Q: What does optPBE-vdW give for Mg3HgO4 in Imm2?
A: The cell volume per atom is 13.0 A^3/atom.

Task: estimate the DFT (r2SCAN) result for CaYIr4 in F-43m (+1% biaxial strain in the (001) plane).
Answer: cell volume per atom 18.0 A^3/atom

Task: estimate the hybrid DFT (HSE06) result for silver gold sulfide (Ag₃AuS₂) in R3̄m.
Answer: cell volume per atom 26.3 A^3/atom
In experiments on Ag3AuS2 (P4132), the volume is 19.13 Å³/atom (diffraction).

Task: estimate the PET-OMat-S (machine-learned potential) result for the Hf-Ti-Mo-Pd compound HfTiMoPd in P4mm.
Answer: cell volume per atom 17.1 A^3/atom

Task: estimate the hybrid DFT (HSE06) result for Cs2LiRhBr6 in P-3m1.
Answer: cell volume per atom 33.1 A^3/atom

Q: What does HSE03 give for Si₃CSn₂ in Imm2 (-0.75% isotropic strain within the (100) plane)?
A: The cell volume per atom is 20.4 A^3/atom.

Q: What does DFT (LDA) give for SnGe₂SeTe₂ in P3m1?
A: The cell volume per atom is 25.9 A^3/atom.

Task: estimate the DFT (r2SCAN) result for RhPS in P2₁3.
Answer: cell volume per atom 15.1 A^3/atom

Q: What does WC give for the Y-Zr-In compound YZrIn₂ in Fm3̄m?
A: The cell volume per atom is 23.6 A^3/atom.

Q: What does PET-MAD-S 1.6 (machine-learned potential) give for tetragonal barium tungstate (-1% isotropic strain within the (001) plane)?
A: The cell volume per atom is 16.7 A^3/atom.

Task: estimate the PET-OMAD-S (machine-learned potential) result for Pb₄SiGe₃ in P3m1.
Answer: cell volume per atom 31.2 A^3/atom

Task: estimate the DFT (r2SCAN) result for molybdenum mononitride in P6₃/mmc (uniaxial [0001] strain of -0.5%).
Answer: cell volume per atom 10.0 A^3/atom
As measured, unstrained MoN (P63mc) has a volume of 10.01 Å³/atom (diffraction).